DFT results

DFT-PBEsol predicts that Cs3SO4H (P-43m) (on the lattice of Cs3SO4F) has a computed smallest direct gap of 2.829 eV. PET-OMat-S (machine-learned potential) gives SiO2 (silica) (P6_322) (-2.4% uniaxial deformation along [0001]) an energy relative to the unstrained cell of 6.133 meV/atom and a uniaxial stress, positive in tension of -5.023 GPa. SevenNet-0 (machine-learned potential) gives InAlPSb (P3m1) a bulk modulus of 50 GPa. mBEEF predicts that CrCo (R-3m) has a volume of 10.4 Å³ per atom. r²SCAN+D3(BJ) gives Nb2Ta2S7Te (Pm) a bulk modulus of 47 GPa. SCAN+rVV10 gives Al3B5N5Sb3 (P3m1) a density of states within about 0.4 eV of the Fermi level of 0.334 states/eV per atom. DFT-r2SCAN predicts that Au9AlSn2 (P4/mmm) has a density of states within about 0.4 eV of the Fermi level of 0.321 states/eV per atom. DFT-PBEsol predicts that Ga4AlP2As3 (Imm2) has an electron effective mass of 0.08 electron masses. DFT-r2SCAN gives Pb2CrWO6 (Fm-3m) (+1.6% uniaxial deformation along [110]) a computed band gap of 0.00 eV. DFT-PBEsol predicts that BaTa2Sb2O11 (Cm) (on the lattice of SrTa2Sb2O11) has a computed smallest direct gap of 2.044 eV. DFT-PBEsol predicts that CuTi2Sb3 (P-4m2) has a volume of 19.1 Å³ per atom. Measurements on it find a volume of 22.18 Å³/atom (diffraction). DFT-PBEsol predicts that V6RhGa (Pm-3) (remark: without LO-TO splitting) has a highest zone-center phonon of 291 cm⁻¹.